compound  symmetry  system  functional  remark  result  measured
Pb₃HfNb₂O₉  No. 65  under biaxial strain of -1% in the (001) plane  WC  -  volume 13.3 Å³ per atom  -
AlCu₂InO₄  No. 164  -  GGA-PBE  -  shear modulus (Hill average) 46.98 GPa; Young's modulus (Hill average) 126.6 GPa; elastic constant C11 183.9 GPa; elastic constant C12 81.15 GPa; elastic constant C13 97.31 GPa  -
GaAl₅N₅P  No. 156  -  GGA-PBE  -  volume 12.2 Å³ per atom  -
Li₂ScInI₆  No. 225  -  GGA-PBE  -  lattice constant a 12.29 Å; density 3.343 g/cm³; mean distance to the nearest neighbour 3.215 Å  -
PdCo₂Pt₃Ni₂  No. 99  -  WC  -  net moment 0.83 μB per atom  -
willemite-II Si3N4  I-43d  -  LAK  -  calculated band gap 5.18 eV  Si3N4 (amorphous): band gap 5.0 eV (approximate value)
AlB₇As₈  No. 25  -  GFN1-xTB (tight binding)  doubtful: it relaxed to a cell whose proportions differ from the given one's by over 8%  volume 17.3 Å³ per atom  -
MoSSe  No. 186  -  LDA  without LO-TO splitting  top optical phonon 447 cm⁻¹  MoSSe (Janus 2H-type monolayer, P3m1): highest zone-centre phonon 444 cm⁻¹ (monolayer, 10 K, Raman)
ordered Hf₀.₂₅Zr₀.₇₅C  No. 221  -  LAK  doubtful: it includes the strain energy of another functional's geometry  energy of formation -0.99 eV per atom  -
Ta₃NbCN₃  No. 8  pressure: 3 GPa  GGA-PBEsol  -  density of states within about 0.2 eV of the Fermi level 0.306 states/eV per atom  -
IrPt₅GeSi₅  No. 6  -  GGA-PBEsol  doubtful: it includes the strain energy of another functional's geometry  energy of formation -0.64 eV per atom  -
LaPt₅  No. 191  ε_[11̄00] = +1.6%, uniaxial  GGA-PBE  doubtful  density of states within about 0.2 eV of the Fermi level 0.741 states/eV per atom  -